With r2SCAN+rVV10, we obtain for wurtzite-derived magnesium germanium nitride (biaxial ε$_{∥}$ = -1%, (001) plane) a calculated min. direct gap of 3.643 eV. In experiments on MgGeN2 (Pna21), the band gap is 4.28 eV (film, optical transmittance).
Calculations on LaLuAl$_{2}$O$_{6}$ (Imm2, #44) with WC yield a calculated min. direct gap of 4.314 eV.
Calculations on Hf$_{2}$TiS$_{6}$ (P-3m1, #164) (biaxial ε$_{∥}$ = -0.8%, (0001) plane) with PBE+D3(BJ) yield a calculated min. direct gap of 0.449 eV.
Calculations on a sheet of MgPbO2 (+1.5% biaxial strain in its plane) with PBE0@PBE yield a calculated min. direct gap of 5.069 eV.
With r2SCAN+D4, we obtain for wurtzite aluminum phosphide a calculated min. direct gap of 2.961 eV. As measured, AlP (F-43m) has a smallest direct gap of 3.62 eV.
With r2SCAN+rVV10, we obtain for HfSn2GeO8 (Pm) a calculated min. direct gap of 2.901 eV.
With DFT (PBEsol), we obtain for BeCd$_{2}$MgSe$_{4}$ (Pmm2, #25) a calculated min. direct gap of 1.385 eV.
Calculations on CsLiH$_{4}$SO$_{5}$ (Cm, #8) with PBE0@PBE yield a calculated min. direct gap of 6.986 eV.